CuInSSe [Pmm2] (ε_[100] = -2.25%, uniaxial) was studied in GGA-PBEsol, where its average volume per atom equals 22.2 A^3/atom. CoPt7Ni6 [C2/m] (ε_[001] = +1.5%, uniaxial) was studied in DFT-LDA, where its average volume per atom equals 12.6 A^3/atom. half-Heusler TiNiSn was studied in GGA-PBE, where its average volume per atom equals 17.5 A^3/atom. As measured, it has a volume of 17.44 Å³/atom (diffraction). Ni3Si [Pm-3m] was studied in GGA-PBE, where its average volume per atom equals 10.8 A^3/atom. Within PET-OMAD-S (machine-learned potential), Ta2TiVC4 [P2/m] ((010)-plane biaxial strain: +1%) is found to have an average volume per atom of 10.3 A^3/atom. monoclinic ZrO2 was studied in SevenNet-0 (machine-learned potential), where its average volume per atom equals 12.2 A^3/atom. In the lab, it shows a volume of 11.70 Å³/atom (diffraction). Within MS2, YInAlN3 [C2/m] is found to have an average volume per atom of 12.1 A^3/atom. SnGe2O6 [C2] ((001)-plane biaxial strain: +1.2%) was studied in PET-OMat-S (machine-learned potential), where its average volume per atom equals 15.9 A^3/atom. K2CuGaF6 [Fm-3m] (at 3 GPa) was studied in PET-OMat-S (machine-learned potential), where its average volume per atom equals 13.8 A^3/atom. Within GGA-PBE, SnPbSi2Ge4 [I-4] is found to have an average volume per atom of 26.2 A^3/atom. Within r2SCAN meta-GGA, CsGeI3 [P4/mbm] (remark: doubtful: differences from other cells or methods may come from unequal k-meshes, smearings or other settings) is found to have an average volume per atom of 42.2 A^3/atom. In the lab, CsGeI3 (R3m) shows a volume of 42.79 Å³/atom (293 K, diffraction). Within GGA-PBEsol, KBiHf2O6 [Amm2] (Amm2 symmetry before relaxation) is found to have an average volume per atom of 13.9 A^3/atom.